In experiments on BaTiO3 (P4mm), a = 3.992 Å (perovskite). With r2SCAN, we obtain for tetragonal BaTiO3 a unit-cell edge length a of 3.972 Å and a unit-cell edge length c of 4.113 Å.
Measurements on LaCuO2 (R-3m) find a = 3.833, c = 17.092 Å (delafossite). Calculations on delafossite LaCuO2 (R-3m, rhombohedral) with vdW-DF3-opt2 yield a unit-cell edge length a of 3.837 Å and a unit-cell edge length c of 16.952 Å.
When CoTiO3 (R-3) is measured, a = 5.066, c = 13.918 Å (ilmenite type, 298 K, X-ray diffraction). With vdW-DF3-opt2, we obtain for CoTiO3 (R-3) a unit-cell edge length a of 5.019 Å and a unit-cell edge length c of 13.877 Å.
Experimentally, CuMnO2 (C2/m) has a = 5.592, b = 2.883, c = 5.892 Å (on the paper's own axes). Calculations on crednerite CuMnO2 with vdW-DF2 yield a unit-cell edge length a of 5.877 Å, a unit-cell parameter b of 2.942 Å, a unit-cell edge length c of 6.024 Å and a β angle of 104.10 degrees.
As measured, ReB2 (P63/mmc) has a = 2.9, c = 7.478 Å (diffraction). With optB86b-vdW, we obtain for hexagonal ReB2 (P6_3/mmc, hexagonal) a unit-cell edge length a of 2.905 Å and a unit-cell edge length c of 7.495 Å.
Experimentally, PdCrO2 (R-3m) has a = 2.923, c = 18.093 Å (delafossite, 300 K, hexagonal setting, synchrotron X-ray powder diffraction). With LDA, we obtain for PdCrO2 (R-3m, rhombohedral) a unit-cell edge length a of 2.791 Å and a unit-cell edge length c of 18.230 Å.
Calculations on Pb2NbO2(SeO3)2Cl (P2_1, monoclinic) with r2SCAN+rVV10 yield a unit-cell edge length a of 8.462 Å, a unit-cell parameter b of 5.401 Å, a unit-cell edge length c of 10.696 Å and a β angle of 111.62 degrees.
Experimentally, Sn2P2Se6 (P21/c) has a = 6.81, b = 7.679, c = 11.706 Å (diffraction structure determination, on the paper's own axes). Calculations on Sn2P2Se6 (P21/c) with SCAN yield a unit-cell edge length a of 6.884 Å, a unit-cell parameter b of 7.831 Å, a unit-cell edge length c of 12.068 Å and a β angle of 124.42 degrees.
In the lab, Na2Ta4O11 (R-3c) shows a = 6.209, c = 36.619 Å (natrotantite). Calculations on Na2Ta4O11 (R-3c) with optB88-vdW yield a unit-cell edge length a of 6.244 Å and a unit-cell edge length c of 36.891 Å.
Experimentally, La4FeSb2Se10 (Pbcm) has a = 15.596, b = 7.869, c = 13.96 Å (293 K, diffraction, on the paper's own axes). With PBE+D3, we obtain for La4FeSb2Se10 (Pbcm, orthorhombic) (remark: D3 may have made this false) a unit-cell edge length a of 15.573 Å, a unit-cell parameter b of 7.868 Å and a unit-cell edge length c of 13.693 Å.
When SrCN2 (R-3m) is measured, a = 3.973, c = 15.028 Å (293 K, diffraction). With r2SCAN+D3, we obtain for β-SrCN2 (R-3m) a unit-cell edge length a of 3.952 Å and a unit-cell edge length c of 15.096 Å.
As measured, RbPSe6 (Pca21) has a = 11.776, b = 6.858, c = 11.46 Å (293 K, diffraction, on the paper's own axes). With rev-vdW-DF2, we obtain for RbPSe6 (Pca2_1, orthorhombic) a unit-cell edge length a of 11.889 Å, a unit-cell parameter b of 6.796 Å and a unit-cell edge length c of 11.257 Å.